Calculated properties

orthorhombic MgIn₂F₄ in Imm2, no. 44 | DFT (r2SCAN) | magnetic moment: 0.00 μB/atom
PbMnO4 in I41md | r²SCAN+U | theoretical Eg^dir: 1.37 eV
hexagonal Rh₂GaBi in P6₃/mmc, no. 194 | DFT (r2SCAN) | volume per atom: 17.4 Å³ per atom
PbFCl-type CaHBr | G0W0@r²SCAN | theoretical difference between the direct and fundamental G0W0 band gaps without excitonic effects: 0.13 eV
monoclinic LiY₂NiO₆ in P2₁/c, no. 14 | DFT (r2SCAN) | theoretical energy gap: 0.00 eV
rhombohedral CsNaCd₂S₃ in R3m, no. 160 | hybrid DFT (HSE06) | E_form: -0.93 eV/atom
hexagonal TmRhIn in P6̄2m, no. 189 | DFT-PBE (remark: 4f levels left out) | theoretical energy gap: 0.00 eV
ScZrNiSi2 in C2/m | DFT (r2SCAN) | G: 86.5 GPa | Young's modulus E: 216 GPa
orthorhombic RbFeCl₄ in Cmcm, no. 63 | r²SCAN+U+rVV10 | volume per atom: 26.9 Å³ per atom; vs observed: RbFeCl4 (Pnma): volume = 31.08 Å³/atom (293 K, diffraction)
orthorhombic KMnO₂ in Pmn2₁, no. 31 | PBE0 | volume per atom: 13.4 Å³ per atom
tetragonal Mg₂Ta₂Ir₃Pt in P4₂/mcm, no. 132 | DFT-PBE | volume per atom: 15.8 Å³ per atom
tetragonal MgCoN in P4₂/mmc, no. 131 | DFT (r2SCAN) | theoretical density: 4.42 g/cc | E_coh per atom: 4.07 eV/atom | D(EF): 0.23 per eV per atom
monoclinic LaO(OH) in P2₁, no. 4 | r²SCAN+D4 | magnetic moment: 0.00 μB/atom
tetragonal MgIn₂Te₄ in I4̄, no. 82 | G0W0 with spin-orbit coupling | theoretical energy gap: 2.10 eV
trigonal Li₂SrMgP₂ in P3̄m1, no. 164 | r²SCANh | magnetic moment: 0.00 μB/atom
AuGaTe2 in I-42m | hybrid DFT (HSE06) | theoretical energy gap: 1.17 eV
monoclinic PbCl₂·2H₂O in Cm, no. 8 | DFT (r2SCAN) | volume per atom: 16.8 Å³ per atom
CoAsO4 in P2/c, no spin | r²SCAN+U | theoretical density: 6.23 g/cc
monoclinic BaP₃ in C2/m, no. 12 | DFT (r2SCAN) | volume per atom: 25.0 Å³ per atom
triclinic Ba₃Pt₃F₁₆ in P1̄, no. 2 | DFT (r2SCAN) | magnetic moment: 0.00 μB/atom
CsScMo2O8 in P-3m1 | hybrid DFT (HSE06) | theoretical Eg^dir: 5.32 eV | theoretical density: 3.38 g/cc
monoclinic Sr₂MgP₂ in P2₁/c, no. 14, gap: HSE06, wavelength: 589, thickness: 500 | r²SCAN+rVV10 with independent particles and HSE06's gap, at 589 nm | refractive index at 589 nm (for photon energies below the direct gap): 2.98 | Δn at 589 nm (for hν < direct Eg): 0.139
K2PdF6 in P-3m1 | DFT (r2SCAN) | volume per atom: 14.5 Å³ per atom; vs observed: volume = 14.68 Å³/atom (diffraction)
tetragonal BaAl₄ in I4/mmm, no. 139 | DFT (r2SCAN) | theoretical energy gap: 0.00 eV
CuAu3 in Pm-3m | DFT (r2SCAN) | volume per atom: 16.1 Å³ per atom; vs observed: volume = 15.58 Å³/atom (diffraction)
trigonal CsMnCu₃As₂ in P3̄m1, no. 164 | r²SCAN+rVV10 | volume per atom: 19.7 Å³ per atom
Fe2TaTe4 in I-42m | DFT (r2SCAN) | magnetic moment: 0.00 μB/atom
KCN in R-3m | DFT (r2SCAN) | E_form: -0.35 eV/atom; vs observed: KCN (Fm-3m): formation enthalpy = -113 kJ/mol, or -0.39 eV/atom (298 K)
trigonal LaCuCdAs₂ in P3m1, no. 156 | hybrid DFT (HSE06) | E_form: -0.83 eV/atom
hexagonal ThCo₃Ni₂ in P6/mmm, no. 191 | r²SCAN+rVV10 | volume per atom: 13.8 Å³ per atom
orthorhombic PrSbTe in Pnma, no. 62 | DFT-PBE | volume per atom: 30.8 Å³ per atom
monoclinic GdNbO₄ | DFT (r2SCAN) | volume per atom: 12.7 Å³ per atom